DFT results

compound & space group & case & theory & remark & result & measured \\
\hline
trigonal beryllium bismuth iodide (Be2BiI) & #156 & (11-20) surface, t_film = 6.2 Å & PBEsol & doubtful: the cells may differ in a second way, such as a distortion that only some of them made, so their differences needn't come from the stated change & E_surf -0.11 J/m2 & - \\
orthorhombic magnesium zinc selenide (MgZn5Se6) & #25 & neutral Va_Zn center (site 2 of 3), 24-atom supercell, elemental reference states & r2SCAN & - & E_form 3.85 eV & - \\
orthorhombic PtSi & - & (010) surface, t_film = 3.6 Å & PBE & doubtful: it includes the strain energy of another functional's geometry & E_surf 1.18 J/m2 & - \\
WRuSi & P31m & neutral Si vacancy (9-fold site), 27-atom cell & PBEsol & doubtful: the average over energy may be far from the value at the Fermi level itself, and can even change the other way & density of states N(E) averaged over approximately EF ± 0.4 eV 0.826 states/eV per atom & - \\
rhombohedral MgGeN2 & #160 & neutral Va_N center (next to 3 Ge and 1 Mg), supercell size: 28 atoms & r2SCAN & - & calculated largest spacing between adjacent energy levels near the Fermi level 0.876 eV; calculated electronic gap between occupied and empty levels 0.000 eV & MgGeN2 (Pna21): band gap = 4.28 eV (film, optical transmittance) \\
CuAu-type CuInSe2 & - & neutral Va_Cu center, supercell size: 32 atoms & r2SCAN & - & mean outward NN displacement Δr around the defect -0.060 Å; max. displacement of host atoms 0.063 Å & - \\
orthorhombic hafnium titanium nitride (HfTiN) & #31 & neutral Hf_Ti center, 24-atom supercell, elemental reference states & r2SCAN & doubtful: it includes the strain energy of another functional's geometry & E_form 0.03 eV & - \\
tetragonal hafnium tungsten oxide (HfWO4) & #123 & (101) surface, t_film = 5.7 Å & LDA & - & electron work function 4.09 eV & - \\
orthorhombic lithium gallium aluminum oxide (Li2GaAlO4) & #20 & Zn_Li center (site 1 of 2), 1-in-8 replacement & r2SCAN & - & calculated largest spacing between adjacent energy levels near the Fermi level 4.092 eV; calculated electronic gap between occupied and empty levels 0.000 eV & - \\
HfSe2 & P63/mmc & sheet, 4 layers & LDA & - & density of states N(E) averaged over approximately EF ± 0.2 eV 0.154 states/eV per atom & - \\
monoclinic scandium gallium nitride (Sc5GaN6) & #12 & (100) surface, t_film = 20.3 Å & WC & - & calculated minimum direct energy gap 0.185 eV & - \\
cubic WO3 & - & neutral Va_W center, W-rich limit, 32-atom supercell & PBEsol & doubtful: it includes the strain energy of another functional's geometry & E_form 18.05 eV & - \\
hexagonal MoAl5 intermetallic & #182 & - & PBE & - & density of states N(E) averaged over approximately EF ± 0.4 eV 0.191 states/eV per atom & - \\
monoclinic tantalum niobium phosphide (TaNbP2) & #8 & - & LAK & doubtful: it includes the strain energy of another functional's geometry & formation energy per atom -0.99 eV/atom & - \\
orthorhombic Nb2AsP & #44 & (010) surface, t_film = 5.1 Å & RPBE & - & density of states N(E) averaged over approximately EF ± 0.2 eV 0.886 states/eV per atom & - \\
Sn2GeSeTe2 & P3m1 & neutral Ge vacancy, 24-atom cell, from the pure elements & r2SCAN & - & E_form 0.11 eV & - \\